First-principles data

| compound | space group | system | theory | remark | result | observed |
|---|---|---|---|---|---|---|
| AuBiF4 | Cmmm | - | RPBE | doubtful: it relaxed to a cell whose proportions differ from the given one's by over 8% | m_h* (harmonic average over directions) 3.709 m_0 | - |
| Co1 Mn3 O8 Ti2 | I2₁2₁2₁ | - | r2SCAN meta-GGA | - | calculated band gap on the k-point mesh, which may exceed the true gap (0 if below 0.1 eV) 0.72 eV | - |
| Bi1 Cl1 Te1 | P6₃mc | (0001) in-plane biaxial strain of +3% | PBE+D3(BJ) | - | atomic volume 33 Å³/atom | - |
| ordered Mg₀.₅Zn₀.₅O | Pmc2₁ | - | r²SCAN+D3(BJ) | without LO-TO splitting | highest-frequency Γ mode without LO–TO splitting 566 cm⁻¹ | - |
| cubic KAlO₂ | - | - | HSE06@PBE | - | calculated direct gap E_g,dir 4.614 eV | - |
| PdAuSn6Bi2 | P2 | - | r2SCAN meta-GGA | - | calculated energy gap 0.0 eV | - |
| Hf2 N4 Nb1 Zr1 | P-6m2 | - | PET-MAD-S 1.6 (machine-learned potential) | - | min. optical phonon freq. at Γ (imag. as negative) 91.40 cm⁻¹ | - |
| Co2 Cu1 O3 | P3m1 | pressurized to 16 GPa | DFT (PBEsol) | - | lattice constant a 3.072 Å; unit-cell edge length c 7.286 Å; density ρ 6.395 g/cc; mean NN distance 1.844 Å; Cu-site bond length averaged over the 4 nearest neighbours 1.887 Å | - |
| ordered Ga₀.₅Al₀.₅P | P-4m2 | - | DFT (PBE) | without LO-TO splitting | highest-frequency Γ mode without LO–TO splitting 423 cm⁻¹ | - |
| Pb4Zn2SeTe5 | Pm | -2.4% biaxial strain in the (010) plane | DFT (PBE) | - | atomic volume 33 Å³/atom | - |
| O6 Sb2 W1 | Aea2 | - | DFT (PBEsol) | - | atomic volume 14 Å³/atom | O6 Sb2 W1 (P-1): volume = 14.04 Å³/atom (295 K, diffraction) |
| Co1 Mo1 | Pm-3m | - | optB88-vdW | - | atomic volume 13 Å³/atom | - |